GGA-PBEsol run on TaWN2 (Cm) finished: volume = 12 Å³ per atom
GGA-PBE run on YNbO4 (P-4m2) finished: volume = 12 Å³ per atom [observed: YNbO4 (C2/c): volume 12.22 Å³/atom (diffraction)]
GGA-PBE run on Cu2ZnSiO4 (P-3m1) finished: volume = 11 Å³ per atom
GGA-PBE run on ZrTiO4 (Pmmm) finished: volume = 12 Å³ per atom
PET-MAD-S 1.6+D3(BJ) (machine-learned potential) run on KLuS2 (potassium lutetium sulfide) (R-3m) finished: volume = 24 Å³ per atom [observed: volume 24.61 Å³/atom (301 K, diffraction)]
r²SCAN run on Sr2TiNbO6 (P4/mmm), +3% biaxial strain in the (001) plane finished: volume = 13 Å³ per atom
AM05 run on Hf4AlGeC2 (P-6m2) finished: volume = 16 Å³ per atom
MACE-MPA-0 (machine-learned potential) run on VSe (vanadium selenide) (Cmcm) (remark: doubtful: it relaxed to a cell whose proportions differ from the given one's by over 8%) finished: volume = 18 Å³ per atom [observed: VSe (P63/mmc): volume 16.59 Å³/atom (diffraction)]
PET-MAD-S 1.6 (machine-learned potential) run on Tl2MgZnH6 (thallium magnesium zinc hydride) (Fm-3m), +1.6% biaxial strain parallel to (110) finished: volume = 13 Å³ per atom
GFN1-xTB (tight binding) run on SiC (Cm) (remark: doubtful: it relaxed to a cell whose proportions differ from the given one's by over 8%) finished: volume = 12 Å³ per atom [observed: SiC (R3m): volume 10.33 Å³/atom (diffraction)]
GGA-PBE run on Na2TaNbO6 (R3), +2% biaxial strain in the (0001) plane finished: volume = 13 Å³ per atom
EAM (force field) run on intermetallic Fe9Pt2Ni (P4/mmm) (remark: doubtful: it relaxed to a cell whose proportions differ from the given one's by over 8%) finished: volume = 12 Å³ per atom
PBE+D3 run on AgCuO (silver copper oxide) (Cmme), under 10 GPa finished: volume = 13 Å³ per atom
PET-OMat-S (machine-learned potential) run on tetragonal LaC2 (I4/mmm) finished: volume = 17 Å³ per atom [observed: volume 16.95 Å³/atom (diffraction)]
PBE+U run on K2MnV4O13 (potassium manganese vanadium oxide) (I4mm) finished: volume = 17 Å³ per atom
GGA-PBEsol run on B2 CsBr finished: volume = 38 Å³ per atom
rev-vdW-DF2 run on CrTaTe4 (chromium tantalum telluride) (P2/m), uniaxially strained by +2% along [010] finished: volume = 27 Å³ per atom
PET-OMAD-S (machine-learned potential) run on intermetallic MoRe (Cmm2) finished: volume = 15 Å³ per atom
GGA-PBE run on GeSiN2O (P21), -2.4% biaxial strain in the (001) plane finished: volume = 13 Å³ per atom
GGA-PBEsol run on beta-SnF2 finished: volume = 18 Å³ per atom [observed: volume 18.11 Å³/atom (diffraction)]
PET-MAD-S 1.6 (machine-learned potential) run on HfWO5 (hafnium tungsten oxide) (Pmn2_1), -0.5% biaxial strain parallel to (010) finished: volume = 14 Å³ per atom
GGA-PBE run on LiAuCu (Imma) finished: volume = 16 Å³ per atom
PW91 run on intermetallic Ag2AuSn (Pmm2) finished: volume = 20 Å³ per atom
GGA-PBEsol run on RuCoAgAl (F-43m) finished: volume = 14 Å³ per atom
GGA-PBEsol run on intermetallic WMn3Zn4 (P4/mmm) finished: volume = 13 Å³ per atom
GGA-PBEsol run on Sn4S7Te (R3m), +2% biaxial strain in the (0001) plane finished: volume = 25 Å³ per atom
GGA-PBEsol run on Cd2ZnTe3 (cadmium zinc telluride) (Imm2), -1% biaxial strain parallel to (010) finished: volume = 32 Å³ per atom
GGA-PBEsol run on cubic LaAlO3, +1% biaxial strain parallel to (111) finished: volume = 11 Å³ per atom [observed: unstrained LaAlO3 (Pm-3m): volume 11.11 Å³/atom (diffraction)]
rev-vdW-DF2 run on Ge3Sn2C3 (P3m1), under 6 GPa finished: volume = 15 Å³ per atom
GGA-PBE run on columbite-type SnO2 finished: volume = 12 Å³ per atom [observed: SnO2 (P42/mnm): volume 11.92 Å³/atom (diffraction)]
EDIP (force field) run on BC8 Si, -1% biaxial strain parallel to (001) finished: volume = 19 Å³ per atom [observed: unstrained Si (Ia-3): volume 18.26 Å³/atom (diffraction)]
SevenNet-0 (machine-learned potential) run on TiRu2IrO8 (titanium ruthenium iridium oxide) (P2/m), uniaxially strained by -0.8% along [100] finished: volume = 11 Å³ per atom